DFT results

(102)-oriented Bi2NiPr surface (P4/nmm), without spin polarization; r2SCAN; surface energy per unit area: 0.8 J/m2
(012)-oriented LaKSiSe4 surface (P2_1); r2SCAN; surface energy per unit area: 0.2 J/m2
BiY3S6 (P2_1); r2SCAN; D_calc: 4.61 g/cm^3; energy relative to competing phases: 24 meV/atom; atomization energy per atom: 5.13 eV per atom
(100)-oriented half-Heusler ZnNiSb surface, without spin polarization; r2SCAN; surface energy per unit area: 1.2 J/m2
Au17Rb2 (R-3m); r2SCAN; magnetic moment: 0.0 Bohr magnetons per atom
(100)-oriented GaSc3C surface (Pm-3m); RPBE; DFT (RPBE) adsorption energy for N*: -2.63 eV
BiLuO4 (P2/c), pH: 7; a Pourbaix diagram (r2SCAN, with tabulated energies of ions and oxides); thermodynamic driving force for aqueous decomposition at pH 7 and a potential of 1.23 V: 0.07 eV per atom; dissolved plus gaseous atom fraction on an O- and H-free basis (pH = 7, E = 1.23 V): 50 %; Pilling–Bedworth ratio for the O-containing solids formed at pH 7 and 1.23 V: 0.6
Sr2GeSe4 (Ama2), start: r²SCAN; G0W0 from r2SCAN; minimum direct G0W0 band gap (r2SCAN starting point): 3.39 eV; ΔEg (direct minus fundamental, G0W0 from r²SCAN): 0.00 eV; vs observed: band gap = 2.0 eV (optical)
In8Mg15CaP8N32 (P1); r2SCANh; formation enthalpy: -0.9 eV per atom
CuPt-ordered GaInP2; r2SCAN; formation enthalpy: -0.4 eV per atom
ZnBa2TeO6 (R-3m); HSE06; magnetic moment: 0.0 Bohr magnetons per atom
quaternary Heusler MnFeCoGa (F-43m); r2SCAN; formation enthalpy: -0.1 eV per atom
Al9Sb8N (P1); HSE06; computed smallest valence-to-conduction band separation at the same k-point: 0.97 eV; computed SOC-corrected band gap: 0.82 eV
In4RhCeSb (P4/mmm); r2SCAN+rVV10; atomic volume: 24 A^3/atom
(001)-oriented W2B surface (I4/mcm); the study of adsorption in HSE06+D4 (starting from r2SCAN's structures); E_ads(H) from HSE06+D4: -1.04 eV; E_ads(N) from HSE06+D4: -2.52 eV; ΔE_H* − ΔE_N* at the HSE06-D4 level: 1.48 eV
AlIrV6 (Pm-3); r2SCAN, from the Fermi surface; ⟨ωp⟩: 3.00 eV